Zr₃Sn₃C₄Ge₂ (space group P3m1) | rev-vdW-DF2 | calculated band gap 0.00 eV
L21 InAu₂Lu, +1.5% (001) biaxial strain | GGA-PBEsol | calculated band gap 0.00 eV
VOCl (space group Pmmn), +1.5% (001) biaxial strain | HSE06+D3(BJ) | calculated band gap 2.47 eV [lab value: unstrained VOCl (Pmmn): band gap 2.0 eV]
cubic TiSrO₃, under 4 GPa | GW (G0W0 from PBE) | calculated band gap 3.27 eV [lab value: TiSrO3 (Pm-3m) at ambient pressure: band gap 3.2 eV (powder, photoelectrochemical photocurrent spectrum)]
Mo₃TaS₆Se₂ (space group Pm), -2% (001) biaxial strain | optB88-vdW | calculated band gap 0.00 eV
Sn₄Cu₃Au (space group P2/m), under uniaxial strain of -1.5% in the [100] direction | DFT-LDA | calculated band gap 0.00 eV
GeSiO₄ (space group I4₁md), under uniaxial strain of +0.75% in the [001] direction | PBE0@PBE | calculated band gap 5.67 eV
Al₇Pt₃MoW (space group P312), -4.5% (11-20) biaxial strain | r²SCAN | calculated band gap 0.00 eV
Mg₂CaSb₂ (space group P-3m1) | GW (G0W0 from PBE) | calculated band gap 1.55 eV
SnSi₇ (space group P-43m), +0.5% (001) biaxial strain | GW (G0W0 from PBE) | calculated band gap 0.60 eV
AlY₅N₆ (space group P-6m2) | HSE06@PBE | calculated band gap 2.06 eV
alpha-ThSi₂ | r2SCAN+SOC | calculated band gap 0.00 eV [lab value: band gap 0 eV (ThSi2 type (tI12), a metal, no gap)]
InAlN₂ (space group R3m), +2% (0001) biaxial strain | HSE06@PBE | calculated band gap 1.89 eV [lab value: Al0.5In0.5N (alloy, wurtzite, P63mc): optical gap 2.56 eV (film, sputtered on sapphire, degenerate n-type 10^20-10^21 cm-3, Burstein-Moss shifted)]
cubic SnBaO₃, +2.4% (110) biaxial strain | HSE | calculated band gap 1.48 eV [lab value: unstrained SnBaO3 (perovskite, Pm-3m): band gap 3.1 eV]
SiGe₅N₈ (space group Cc), under biaxial strain of -2.4% in the (001) plane, other dimensions fixed | HSE | calculated band gap 4.81 eV
ZnO, under uniaxial strain of +1.5% in the [0001] direction | GW (G0W0 from PBE) | calculated band gap 1.98 eV [lab value: unstrained ZnO (hexagonal, P63mc): band gap 3.3 eV]